Formula & Space group & System & Method & Remark & Static dielectric constant κ & observed \\
\hline
tetragonal Ba₄Hf₃O₁₂Pb & No. 123 & - & r²SCAN & - & 39 & - \\
tetragonal SrHfO3 & I4/mcm & +1.5% biaxial strain in the (110) plane & PBEsol & doubtful: two programs disagree under PBEsol & 44 & unstrained SrHfO3 (Pnma): static permittivity = 28 (single crystal) \\
MgTe & F-43m & +2% uniaxial strain along [001], other dimensions held & PBEsol+D3(BJ)-ATM & - & 8 & unstrained MgTe (β, wurtzite, P63mc): static permittivity = 6.1 \\
CdZn6S7 & R3m & - & r²SCAN & - & 9 & - \\
cubic barium aluminum tantalate (Ba₂AlTaO₆) & No. 225 & under 4 GPa & LDA & - & 20 & - \\
monoclinic As₂BaCaMg₂P₂Sr₂ & No. 8 & - & r²SCAN & - & 15 & - \\
cubic aluminium niobate (AlNbO₄) & No. 216 & - & r²SCAN+D3(BJ)-ATM & - & 4 & AlNbO4 (C2/m): static permittivity = 12 (ceramic, at microwave frequency) \\
monoclinic barium gallate (BaGa₂O₄) & No. 5 & - & r²SCAN & - & 11 & - \\
monoclinic Ag₂K₂S₄Th & No. 12 & - & r²SCAN & - & 12 & - \\
MgCdPb4S2Se4 & Cm & - & r²SCAN & - & 38 & - \\
monoclinic Al₃As₃GaP & No. 8 & -0.5% isotropic strain within the (010) plane & PBEsol & - & 12 & - \\
rhombohedral F₂OSc₂Se & No. 166 & lattice parameters set to Lu₂OSeF₂ values & PBEsol & - & 56 & - \\
triclinic BrCl₂GaRb & No. 1 & - & r²SCAN & - & 5 & - \\
SnGe2S6 & C2/c & on the lattice of SnGe2Se6 & PBEsol & - & 9 & - \\
NaCaLaF6 & P3 & -3% biaxial strain in the (0001) plane, other dimensions held & PBEsol & - & 9 & - \\
rhombohedral Br₆Na₂SnSr & No. 146 & - & PBEsol & - & 10 & - \\
ZnV2O6 & Amm2 & +2% biaxial strain in the (001) plane & r²SCAN & - & 16 & unstrained ZnV2O6 (C2/m): static permittivity = 14.6 (polycrystal, microwave dielectric measurement) \\
wurtzite gallium(III) nitride & - & -1% isotropic strain within the (101̄0) plane & PBEsol & - & 10 & unstrained GaN (P63mc): static permittivity = 8.9 (300 K) \\
orthorhombic N₃WY & No. 26 & - & r²SCAN & - & 23 & - \\
monoclinic Cs₂PbSSe₃Zn₂ & No. 8 & - & PBEsol & - & 16 & - \\
Zn5S3SeTe & Imm2 & - & PBEsol & doubtful & 10 & - \\
tetragonal BiLiSr & No. 129 & - & PBEsol & doubtful & 23 & - \\
Hf3ZrO8 & P-43m & - & PBEsol & - & 33 & - \\
triclinic ordered SrAs₀.₂₅P₂.₇₅ & No. 1 & - & PBEsol & doubtful & 20 & - \\
MgZnSe2 & Pna21 & - & r²SCAN & - & 8 & - \\
Li3Lu2ScTe6 & P-31m & - & r²SCAN+D3(BJ)-ATM & - & 18 & - \\
rhombohedral As₂Ba₃O₈ & No. 166 & - & r²SCAN+D3(BJ) & - & 17 & - \\
ZnScTlSSe3 & P1 & - & PBEsol & doubtful & 14 & - \\
orthorhombic BaMg₂S₂Se & No. 71 & - & r²SCAN & - & 14 & - \\
triclinic AlC₂CsO₃S₃ & No. 1 & - & PBEsol & - & 8 & - \\
Cu2Sc2S3Te & C2 & - & PBEsol & doubtful & 27 & - \\
GaGeO3 & P-31m & -1.2% uniaxial strain along [11-20] & PBEsol & - & 10 & - \\